First-principles data

We ran r2SCAN on LiAlO2 in I4_1/amd and found that its calculated minimum direct energy gap is 7.38 eV.
We ran HSE06 on Na3YIn2O6 in C2/m and found that its calculated minimum direct energy gap is 4.27 eV, its crystal density is 5.20 g/cm3 and its decomposition energy ΔE_d (compound minus competing phases) is 21 meV/atom.
We ran r2SCAN+U on KNiIO6 in P312 and found that its calculated minimum direct energy gap is 2.02 eV.
We ran r2SCAN+rVV10 on NbSeCl in P-3m1 and found that its calculated minimum direct energy gap is 1.12 eV.
We ran r2SCAN+rVV10 on KLiBe2F6 in P4_2/n and found that its calculated minimum direct energy gap is 7.47 eV.
When CsTeF5 in P1 is calculated with HSE06, the calculated minimum direct energy gap is 6.98 eV.
We ran HSE06 on fluorite-type HgF2 and found that its calculated minimum direct energy gap is 2.89 eV.
When PdZrSe2S2 in R-3m (treated as non-magnetic) is calculated with r2SCAN+rVV10, the calculated minimum direct energy gap is 0.88 eV.
When Na5CuOTe2 in P4mm is calculated with HSE06, the calculated minimum direct energy gap is 2.27 eV.
We ran HSE06 on LiMoO3F in P21/m and found that its calculated minimum direct energy gap is 4.90 eV, its crystal density is 3.99 g/cm3 and its decomposition energy ΔE_d (compound minus competing phases) is 39 meV/atom.
We ran HSE06 on BaCeN2 in P6_3/mmc and found that its calculated minimum direct energy gap is 1.71 eV.
When NaBaBi in P6_3/mmc is calculated with r2SCAN+rVV10, the calculated minimum direct energy gap is 0.79 eV.
When Sr(PF6)Cl in Pnma is calculated with HSE06, the calculated minimum direct energy gap is 7.33 eV.
We ran r2SCAN on K2NbO3(OH) in Cm and found that its calculated minimum direct energy gap is 3.16 eV.
When Tl2CdSiSe4 in I-42m is calculated with r2SCAN+rVV10, the calculated minimum direct energy gap is 1.05 eV.
We ran HSE06 on PNCl2 in Cmc21 and found that its calculated minimum direct energy gap is 6.05 eV.
We ran r2SCAN on NaLaGeS4 in P2_1/m and found that its calculated minimum direct energy gap is 2.59 eV.
We ran HSE06 on P2TeO7 in P-1 and found that its calculated minimum direct energy gap is 5.58 eV.
When CdCrS2 in I212121 is calculated with HSE06, the calculated minimum direct energy gap is 1.62 eV.
We ran HSE06 on Tl3VO4 in P6_3 and found that its calculated minimum direct energy gap is 3.85 eV.
When kesterite-type Cu2ZnGeSe4 is calculated with HSE06, the calculated minimum direct energy gap is 1.16 eV, the crystal density is 5.45 g/cm3 and the decomposition energy ΔE_d (compound minus competing phases) is -13 meV/atom. When it is measured, the band gap is 1.38 eV (powder, diffuse reflectance). When Cu2ZnGeSe4 (tetragonal) is measured, the density is 5.5 g/cm³ (experimental).
When KNa3(SO4)2 in P-3m1 is calculated with r2SCAN+rVV10, the calculated minimum direct energy gap is 6.02 eV.
We ran r2SCAN on Na2Pb2O5 in Cmcm and found that its calculated minimum direct energy gap is 1.18 eV.
When SrLuInTe3 in C2/m is calculated with HSE06, the calculated minimum direct energy gap is 1.19 eV, the crystal density is 6.13 g/cm3 and the decomposition energy ΔE_d (compound minus competing phases) is 58 meV/atom.
When Lu2Si2O7 in C2/m is calculated with HSE06, the calculated minimum direct energy gap is 6.51 eV, the crystal density is 6.20 g/cm3 and the decomposition energy ΔE_d (compound minus competing phases) is -19 meV/atom. In experiments on Lu2Si2O7 (C2/m), the optical gap is 7.15 eV (10 K, exciton peak in synchrotron VUV luminescence excitation) and the density is 6.23 g/cm³ (thortveitite type, monoclinic).
When Sr3As11P3 in P1 is calculated with HSE06, the calculated minimum direct energy gap is 1.55 eV.
We ran r2SCAN on CsNb(PO4)2 in P21/m and found that its calculated minimum direct energy gap is 2.96 eV.
When KSn(SO4)F in P-1 is calculated with HSE06, the calculated minimum direct energy gap is 5.01 eV.
When Cs2MgCl4 in Pnma is calculated with HSE06, the calculated minimum direct energy gap is 6.52 eV.
When Na3H3Se2S in P3m1 is calculated with r2SCAN, the calculated minimum direct energy gap is 3.30 eV.
We ran HSE06 on K2CdSn in Cmcm and found that its calculated minimum direct energy gap is 0.59 eV.
We ran r2SCAN+rVV10 on Mg(N3)2 in P-3m1 and found that its calculated minimum direct energy gap is 4.44 eV.